At the DFT (PBEsol) level, sodium bismuth sulfide (No. 65) shows a mean electron effective mass of 0.14 m_e.
At the HSE06 hybrid DFT level, B1 niobium monocarbide (+2.25% shear strain between [110] and [001]) shows a calculated band gap of 0.00 eV. When unstrained NbC (Fm-3m) is measured, the band gap is 0 eV (a metal, no gap).
According to MS-PBEl, HgO (F-43m) has a formation energy of -0.06 eV/atom. When HgO (red, Pnma) is measured, the formation enthalpy is -21.6 kcal/mol (298 K).
According to DFT-LDA, oxygen (No. 139) (at 4 GPa) has a density of states within about 0.2 eV of the Fermi level of 0.327 states/eV per atom and a mean Fermi velocity of 6.427 10⁵ m/s.
At the DFT (PBEsol) level, MgGa6Al (No. 123) shows a density of states within about 0.2 eV of the Fermi level of 0.352 states/eV per atom.
According to PET-OMat-S (machine-learned potential), PtGe7SeTe7 (No. 8) has a bulk modulus of 27 GPa.
At the r2SCAN meta-GGA level, Pb3ZrSn2O9 (No. 8) shows a calculated smallest direct gap of 3.559 eV.
At the r2SCAN-L level, WTiSn2Te8 (C2/m) shows a calculated band gap of 0.00 eV.
According to r2SCAN meta-GGA, CsKVF2Br4 (No. 119) (on the lattice of CsRbVF2Br4) has a hole mass (harmonic mean over directions) of 4.147 m_e and a largest spin moment on one atom of 0.984 μB.
According to MN12-SX, C4H6Te4 (No. 14) has a calculated band gap of 0.00 eV.
At the DFT (PBEsol) level, keatite (silica) (No. 96) (-4.5% uniaxial strain along [110]) shows a calculated smallest direct gap of 5.632 eV. Experimentally, unstrained SiO2 (P42/mnm) has an optical gap of 8.75 eV (single crystal, 290 K, optical absorption threshold).
According to DFT (PBEsol), Ti6CoAg (No. 139) has a volume of 15.5 Å³/atom.